Sc$_{3}$VO$_{4}$Br$_{4}$ [Fmm2], at 1.5 GPa / vdW-DF / largest spin moment on one atom 1.870 μB
CaMnSiCO$_{6}$ [R3] / WC / largest spin moment on one atom 4.397 μB
La2GaFeO6 [R-3] / PBEsol+U (remark: not the ground state) / largest spin moment on one atom 4.154 μB
KFeI4 [P-4] / r2SCAN50 / largest spin moment on one atom 4.115 μB
Sr$_{2}$CrSbO$_{6}$ [C2/m] / PBEsol+SOC / largest spin moment on one atom 2.710 μB / largest orbital moment on one atom, in size 0.049 μB [experiment: Sr2CrSbO6 (P-1): ordered moment 2.368 μB (for Cr, 2 K, neutron powder diffraction)]
Li$_{2}$ReCl$_{6}$ [R$\bar{3}$] / r2SCAN+D3(BJ) / largest spin moment on one atom 2.071 μB
RuNO$_{2}$F$_{6}$ [Cmmm] / DFT-LDA / largest spin moment on one atom 1.472 μB
Na$_{3}$UO$_{4}$ [I4/mmm] / TASK / largest spin moment on one atom 1.163 μB
CaMnF$_{6}$ [R$\bar{3}$], +0.5% biaxial strain in the (0001) plane / r2SCAN meta-GGA (remark: doubtful: it relaxed to a cell whose proportions differ from the given one's by over 8%) / largest spin moment on one atom 2.568 μB / energy relative to the unstrained cell 0.039 meV/atom / mean in-plane stress, positive in tension 0.083 GPa
Li3CeBi2 [P-3m1], -1.5% biaxial strain in the (10-10) plane / WC / largest spin moment on one atom 0.933 μB
MnTiF6 [Fm-3m], +1% uniaxial strain along [111] / MS-B86bl / largest spin moment on one atom 4.627 μB / energy relative to the unstrained cell 0.213 meV/atom / uniaxial stress, positive in tension 0.450 GPa
CoTiO3 [R-3] / r2SCAN meta-GGA / largest spin moment on one atom 2.604 μB [experiment: ordered moment 3.08 μB (ilmenite, for Co, 1.5 K, neutron powder diffraction)]